Calculated properties

Compound, Space group, System, Functional, Remark, Result, measured
antifluorite diberyllium boride, -, -, HSE06+D3, -, elastic constant C33 270 GPa; elastic constant C44 142 GPa; elastic constant C66 142 GPa, -
CsS2Sb, P21/c, -, rVV10, -, lattice constant a 7.681 Å; lattice constant b 9.742 Å; lattice constant c 7.183 Å; cell angle β 101.49 degrees, "a = 7.715, c = 7.059 Å (structure determination, on the paper's own axes)"
A15 IrV3, -, -, BLYP, -, volume 14.2 Å³/atom, volume 13.70 Å³/atom (diffraction)
CeVO4, I41/amd, -, r²SCAN+rVV10, -, volume 14.5 Å³/atom, volume 14.83 Å³/atom (diffraction)
C14 TiCr2, P63/mmc, -, optB86b-vdW, -, bulk modulus 208 GPa, bulk modulus 159 GPa (C14)
Li2MoO6Te, P21/c, -, r²SCAN, -, cohesive energy 4.73 eV per atom, -
rutile-type nickel fluoride, -, -, vdW-DF2, -, isotropic shear modulus 38.1 GPa; isotropic Young's modulus 102 GPa; isotropic Poisson's ratio 0.337; elastic constant C11 125 GPa; elastic constant C12 97.3 GPa; elastic constant C13 77.4 GPa, "shear modulus 45.2 GPa (single crystal, Voigt-Reuss-Hill average of measured single-crystal constants), Poisson's ratio 0.331 (rutile, 300 K, Hill average from single-crystal elastic constants, ultrasonic pulse), C11 145 GPa (300 K, ultrasonic pulse superposition), C12 110.4 GPa (300 K, ultrasonic pulse superposition), C13 90.9 GPa (300 K, ultrasonic pulse superposition)"
InKO6Te2, Pnma, -, HSEsol, -, formation energy -1.40 eV/atom, -
AsSe2Tl, P21/c, -, HSE, it relaxed far from the starting structure, calculated least direct gap 1.82 eV, -
chalcopyrite cadmium silicon arsenide, -, -, r²SCAN+D4, -, lattice constant a 5.897 Å; lattice constant c 10.889 Å, "a = 5.884, c = 10.882 Å (chalcopyrite, 298 K)"
Al20LaTi2, Fd-3m, -, optB88-vdW, -, longitudinal speed of sound 7.02 km/s; transverse speed of sound 4.26 km/s; Debye temperature 539 K, -
spinel zinc ferrite, -, -, r²SCAN+D3, -, volume 10.6 Å³/atom, volume 10.74 Å³/atom (diffraction)
mullite-type Bi2Fe4O9, -, -, DFT-LDA, -, spin moment of Fe 2.91 μB; spin moment of O 0.11 μB, "ordered moment 3.52 μB (single crystal, for Fe, 15 K, single-crystal neutron diffraction)"
Ba3NiTa2O9, P-3m1, -, PBE0, -, formation energy -2.96 eV/atom, -
BiClCu3O8Se2, Pmmn, -, r²SCAN+rVV10, -, formation energy -0.97 eV/atom, -
Ce3Pd3Bi4, I-43d, -, DFT-LDA, -, formation energy -0.79 eV/atom, -
monoclinic gallium telluride, -, -, GGA-PBE, -, volume 34.5 Å³/atom, volume 29.94 Å³/atom (diffraction)
NiSO4·H2O, C2/c, -, r²SCAN, -, volume 9.5 Å³/atom, volume 9.50 Å³/atom (diffraction)
defect chalcopyrite mercury thiogallate, -, -, revTPSS, -, lattice constant a 5.598 Å; lattice constant c 10.252 Å, "a = 5.507, c = 10.23 Å (tetragonal)"
L12 trinickel silicide, -, -, HSE, -, lattice constant a 3.462 Å, a = 3.507 Å (Cu3Au type)
hP12-tungsten diboride, P63/mmc, -, HSEsol, -, volume 8.9 Å³/atom, volume 8.91 Å³/atom (diffraction)
MgFe2O4, Imma, -, HSE06+D3, D3 may have made this false, electronic permittivity 4.68, -
hcp dysprosium, P63/mmc, -, GGA-PBE, -, bulk modulus 40 GPa, "bulk modulus 38.4 GPa (298 K, isothermal)"
cubic spinel cadmium chromite, -, -, GGA-PBEsol, -, formation energy -1.75 eV/atom, -
potassium blue bronze (K3Mo10O30), -, -, vdW-DF2, -, magnetic moment 0.00 μB/atom, -
chalcopyrite zinc silicon arsenide, I-42d, -, HSE06+D3, -, formation energy -0.24 eV/atom, "formation enthalpy -92.9 kJ/mol, or -0.241 eV/atom"
FeB-type hafnium monosilicide, -, -, vdW-DF3-opt2, -, lattice constant a 6.869 Å; lattice constant b 3.772 Å; lattice constant c 5.227 Å, "a = 6.889, b = 3.772, c = 5.223 Å (diffraction, on the paper's own axes)"
rutile zinc fluoride, -, -, BLYP, -, elastic constant C33 175 GPa; elastic constant C44 30.5 GPa; elastic constant C66 68.7 GPa, "C33 192.2 GPa, C44 39.5 GPa, C66 80.7 GPa"
CaO5SiSn, C2/c, -, revPBE+D3, -, electronic permittivity 3.46, -
orthorhombic C3Fe7, Pnma, -, r²SCAN+rVV10, -, cohesive energy 5.60 eV per atom, -
B2 AuY, -, -, r²SCAN0, -, formation energy -0.91 eV/atom, -
CsNbB2O6, Pmn21, on the r2SCAN structure, HSE, -, calculated band gap 4.80 eV, -